DFT results

With r²SCAN+rVV10 shifted to the HSE06 gap, we obtain for AuCl2S2 (space group P-1) a 589 nm refractive index for polarization 37° off the c-axis of 2.32, a refractive index at 589 nm for light polarized at 55° to a of 2.01 and a refractive index at 589 nm for light polarized at 45° to a of 2.75.

Calculations on Tl3La2BiSe6 (space group C2/m) with r²SCAN shifted to the HSE06 gap+SOC yield a 589 nm refractive index for polarization 15° off the c-axis of 4.00, a refractive index at 589 nm for light polarized at 33° to a of 4.05 and a refractive index for 589 nm light polarised parallel to the b-axis of 4.06.

With r²SCAN+U shifted to the HSE06 gap, we obtain for NiO4SnZn (space group Imma) an a-axis refractive index at 589 nm of 1.98, a refractive index for 589 nm light polarised parallel to the b-axis of 2.02 and a RI at 589 nm (along c) of 2.01.

Calculations on marcasite-type RuSb2 with r²SCAN shifted to the HSE06 gap yield an a-axis refractive index at 589 nm of 5.14, a refractive index for 589 nm light polarised parallel to the b-axis of 5.16 and a RI at 589 nm (along c) of 4.43.

Experiment gives Fe2MgO4 (magnesioferrite, Fd-3m) a refractive index of 2.38 (approximate, artificial). Experiment gives Fe2MgO4 (spinel, Fd-3m) a refractive index of 2.38 (at 589 nm). With r²SCAN+U shifted to the HSE06 gap, we obtain for Fe2MgO4 (space group Cmcm) an a-axis refractive index at 589 nm of 2.37, a refractive index for 589 nm light polarised parallel to the b-axis of 2.32 and a RI at 589 nm (along c) of 2.31.

With r²SCAN+rVV10 shifted to the HSE06 gap, we obtain for LaNdH2I4 (space group P-6m2) an ordinary-ray index of refraction at a wavelength of 589 nm of 2.35 and a RI at 589 nm (along c) of 2.32.

Calculations on TlErGeBr6 (space group P312) with r²SCAN+rVV10 shifted to the HSE06 gap yield an ordinary-ray index of refraction at a wavelength of 589 nm of 2.18 and a RI at 589 nm (along c) of 2.14.

Calculations on Br6Ca2Cd (space group C2/m) with r²SCAN+rVV10 shifted to the HSE06 gap yield a refractive index at 589 nm for light polarized at 29° to a of 1.86, a 589 nm refractive index for polarization 41° off the c-axis of 1.90 and a refractive index for 589 nm light polarised parallel to the b-axis of 1.90.

Calculations on ordered SnSe0.5S0.5 (space group P21/m) with r²SCAN+rVV10 shifted to the HSE06 gap yield a refractive index at 589 nm for light polarized at 11° to a of 4.47, a 589 nm refractive index for polarization 11° off the c-axis of 5.06 and a refractive index for 589 nm light polarised parallel to the b-axis of 5.11.

Calculations on Cl8Co2NaTl (space group P-1) with r²SCAN+U+rVV10 shifted to the HSE06 gap yield a refractive index at 589 nm in a direction 48° from the b axis of 2.10, a 589 nm refractive index for polarization 39° off the c-axis of 2.13 and a refractive index at 589 nm for light polarized at 42° to a of 2.15.

With r²SCAN+rVV10 shifted to the HSE06 gap, we obtain for C6H15Cu6NS5 (space group P-1) a 589 nm refractive index for polarization 27° off the c-axis of 2.18, a refractive index at 589 nm for light polarized at 42° to a of 2.20 and a refractive index at 589 nm in a direction 17° from the b axis of 2.29.

With r²SCAN+rVV10 shifted to the HSE06 gap, we obtain for NH4Be(NH3)F3·NH3 (space group P212121) an a-axis refractive index at 589 nm of 1.43, a refractive index for 589 nm light polarised parallel to the b-axis of 1.41 and a RI at 589 nm (along c) of 1.42.

With r²SCAN+rVV10 shifted to the HSE06 gap, we obtain for Bi3B5O12 (space group Pnma) an a-axis refractive index at 589 nm of 1.95, a refractive index for 589 nm light polarised parallel to the b-axis of 2.00 and a RI at 589 nm (along c) of 2.02.

Calculations on B4F2Nd4O11 (space group C2/c) with r²SCAN shifted to the HSE06 gap yield a refractive index nearly perpendicular to (100) at a wavelength of 589 nm of 1.84, a refractive index for 589 nm light polarised parallel to the b-axis of 1.85 and a 589 nm refractive index for polarization 6° off the c-axis of 1.88.

Calculations on CaF6Rh (space group C2/m) with r²SCAN shifted to the HSE06 gap yield a refractive index at 589 nm for light polarized at 8° to a of 1.55, a refractive index at 589 nm in a direction 30° from the b axis of 1.62 and a 589 nm refractive index for polarization 42° off the c-axis of 1.64.

In experiments on H2Mg (alpha, rutile type, P42/mnm), the refractive index is 1.95 (at 589.3 nm, in the basal plane, optical measurement) and the refractive index is 1.96 (at 589.3 nm, along c, optical measurement). With r²SCAN shifted to the HSE06 gap, we obtain for H2Mg (space group Pbca) an a-axis refractive index at 589 nm of 2.08, a refractive index for 589 nm light polarised parallel to the b-axis of 2.06 and a RI at 589 nm (along c) of 2.05.